First-principles data

* LaScSi (space group I4/mmm): r²SCAN volume 25.7 Å3/atom
* Co10Ge3O16 (space group R-3m): HSE06 volume 10.2 Å3/atom; vs measured: volume 10.18 Å³/atom (295 K, diffraction)
* ThNiGe$_3$ (space group P2/m): r²SCAN volume 18.9 Å3/atom
* Hf$_{15}$SiO$_{32}$ (space group P$\bar{4}$m2): r2SCAN+rVV10 volume 10.9 Å3/atom
* Ba$_3$CrO$_5$ (space group I4/mcm): r²SCAN volume 17.3 Å3/atom
* LaMgGa (space group P$\bar{6}$2m): r2SCAN+rVV10 volume 25.3 Å3/atom; vs measured: volume 25.56 Å³/atom (diffraction)
* CaGeTe2 (space group R-3m): r2SCAN+rVV10 volume 29.4 Å3/atom
* YCuTe$_2$ (space group P2/m): r²SCAN volume 28.0 Å3/atom
* Al$_4$C$_2$SeS (space group R3m): r²SCAN volume 16.5 Å3/atom
* γ-nickel(II) orthosilicate: r²SCAN volume 9.3 Å3/atom; vs measured: volume 9.30 Å³/atom (296 K, diffraction)
* NbNiAl (space group Amm2): r²SCAN volume 14.1 Å3/atom
* Mg$_2$SnGeN$_4$ (space group Pmn2$_1$): r²SCAN volume 12.7 Å3/atom
* Heusler Co$_2$MnGe: r²SCAN volume 11.5 Å3/atom
* SrCu$_2$Ga (space group R$\bar{3}$m): r2SCAN+rVV10 volume 20.4 Å3/atom; vs measured: volume 20.96 Å³/atom (diffraction)
* TiFeCoSi (space group F$\bar{4}$3m): r²SCAN volume 11.6 Å3/atom
* RbLiCdTe2 (space group I-4m2): r2SCAN+rVV10 volume 31.7 Å3/atom
* trirutile Ta$_2$VO$_6$: r2SCAN+rVV10 volume 11.4 Å3/atom; vs measured: volume 11.05 Å³/atom (diffraction)
* Ti$_4$SiC$_2$ (space group P6$_3$/mmc): r²SCAN volume 13.0 Å3/atom
* ordered CaTe$_{0.25}$S$_{0.75}$ (space group Pm$\bar{3}$m): r²SCAN volume 25.6 Å3/atom
* Gd$_3$BiO$_3$ (space group C2/m): r²SCAN volume 19.6 Å3/atom
* ScNiH$_3$ (space group Cmcm): r²SCAN volume 7.8 Å3/atom
* Rb$_2$Pb$_2$O$_3$ (space group I2$_1$3): r2SCAN+rVV10 volume 23.2 Å3/atom
* YAsS (space group P4/nmm): r2SCAN+rVV10 volume 20.4 Å3/atom
* Ca$_2$V$_3$O$_8$ (space group C2/m): r2SCAN+U volume 12.0 Å3/atom
* Ba3Mn2O7 (space group I4/mmm): r2SCAN+U volume 13.5 Å3/atom
* Bi$_{14}$O$_{20}$(SO$_4$) (space group Cm): r2SCAN+rVV10 volume 16.4 Å3/atom
* Sc$_3$PtAl$_3$Si$_2$ (space group P$\bar{6}$2m): r²SCAN volume 17.1 Å3/atom
* Ti4SiC3 (space group P63/mmc): r²SCAN volume 11.6 Å3/atom
* Ni$_3$FeS$_4$ (space group C2/m): r²SCAN volume 14.4 Å3/atom
* Fe$_3$GaSi$_2$ (space group P$\bar{3}$m1): r²SCAN volume 10.6 Å3/atom
* CaPdGa$_6$ (space group P4/mmm): r²SCAN volume 18.8 Å3/atom
* NdCu3Fe4O12 (space group Im-3): r2SCAN+U+rVV10 volume 10.1 Å3/atom; vs measured: volume 9.92 Å³/atom (300 K, diffraction)